DFT results

InGaP2 (space group Cm) was studied in GGA-PBEsol, where its lattice constant a equals 13.26 Å, its lattice parameter b equals 3.990 Å, its c-axis length equals 11.34 Å, its density equals 4.526 g/cc, its average nearest-neighbor distance equals 2.399 Å and its cell angle beta (conventional cell) equals 115.3 deg.

Within GGA-PBEsol, SnGe₂C₃ (space group Imm2) is found to have a lowest zone-centre optic mode frequency (negative when imaginary) of 149.9 1/cm, a ⟨ε∞⟩ of 8.695 and a long-wavelength index of refraction (isotropic average) of 2.949.

Co2PtAl4 (space group Cm) was studied in r²SCAN, where its density equals 7.621 g/cc, its average nearest-neighbor distance equals 2.483 Å, its lattice constant a equals 8.937 Å, its lattice parameter b equals 3.174 Å, its c-axis length equals 6.484 Å and its cell angle beta (conventional cell) equals 94.28 deg.

Within LDA, ordered Mg₀.₁₂₅Zn₀.₈₇₅S (space group P3m1) is found to have a ΔEf of -0.96 eV per atom.

Within GGA-PBE, V6Fe16Si7 (space group Fm-3m) is found to have a maximum atom-resolved spin moment of 1.390 Bohr magnetons.

AlInRb₂Se₄ (space group I4̄2m) was studied in PET-OMat-S (machine-learned potential), where its K0 equals 20 GPa.

Within GGA-PBEsol, Ti₃NbO₈ (space group P6₃mc) (remark: doubtful) is found to have a mean density of states in a window of roughly ±0.4 eV centred on EF of 0.312 states/eV per atom.

WC-type VN (space group P6̄m2) (uniaxial [11̄00] strain of +3%) was studied in LDA, where its cell volume per atom equals 8.3 Å^3/atom. In the lab, unstrained VN (Fm-3m) shows a volume of 8.77 Å³/atom (diffraction).

Within GGA-PBEsol, AlN (space group F-43m) is found to have a polycrystalline Poisson's ratio ν (Hill average) of 0.253, a calculated Vickers hardness (empirical relation) of 17.97 GPa, a longitudinal wave speed cL in a polycrystal of 10.54 km s⁻¹, a polycrystalline transverse sound velocity of 6.059 km s⁻¹ and a Debye temperature (elastic) of 915.0 K. In the lab, AlN (P63mc) shows a Poisson's ratio of 0.234 (ceramic, sample density 3.254 g/cm3), a Knoop hardness of 12 GPa (295 K), a longitudinal speed of sound of 10.72 km/s (ceramic, hot pressed, 1% porosity) and a Debye temperature of 1150 K (298 K). In the lab, AlN (wurtzite, P63mc) shows a transverse speed of sound of 6333 m/s, or 6.333 km/s.

Within revPBE, RuNi (space group P4/mmm) is found to have a cell volume per atom of 12.6 Å^3/atom.

Sb₃GaAs₄ (space group P3m1) (P = 2 GPa) was studied in GGA-PBEsol, where its cell volume per atom equals 27.1 Å^3/atom.

Within SevenNet-0 (machine-learned potential), NbAs (space group I41md) (on the lattice of NbP) (remark: without LO-TO splitting) is found to have a highest phonon wavenumber at q = 0 (without LO–TO splitting) of 282 1/cm. Experiment gives unstrained NbAs (body-centred tetragonal, non-centrosymmetric (C4v), I41md) a highest zone-centre phonon of 275 cm⁻¹ (single crystal, 300 K, Raman spectroscopy).